Calculated properties

Compound	Symmetry	Case	Functional	Result	experimental value
beryllium cobalt oxide (Be$_{31}$CoO$_{32}$)	No. 42	-	r2SCAN meta-GGA	volume 7.2 Å³ per atom	-
cadmium zinc tin antimonide (CdZnSn$_2$Sb$_4$)	No. 82	Cl$_\text{i}$	r2SCAN+rVV10, against HSE06's band edges	defect's donor level, below the conduction-band bottom 0.06 eV; defect's acceptor level, above the valence-band top 0.29 eV; defect's deepest level, from the nearer band edge 0.06 eV	-
double perovskite Ba$_2$NiMoO$_6$	No. 225	-	r2SCAN+U	largest atomic moment 1.72 μB; magnetisation 0.00 T; lead of parallel spins over the best other order -14 meV per magnetic atom	ordered moment = 2.04 μB (for Ni, by neutron diffraction, on a powder)
Ce$_2$Co$_{15}$Ga$_2$ intermetallic	No. 166	-	r2SCAN meta-GGA	magnetic moment 1.16 μB per atom	-
VAu7	Fm-3m	(331) surface	r2SCAN+rVV10	surface energy 1.40 J/m²	-
Hf$_2$Be$_2$Ga intermetallic	No. 127	(201) surface	r2SCAN meta-GGA	surface energy 2.21 J/m²	-
Cu2GaAlS4	I-4	-	r2SCAN+rVV10	magnetic moment 0.00 μB per atom	-
ZnGaAsS	No. 31	-	HSE06 hybrid DFT	calculated least direct gap 1.94 eV; calculated band gap with spin-orbit coupling 1.91 eV	-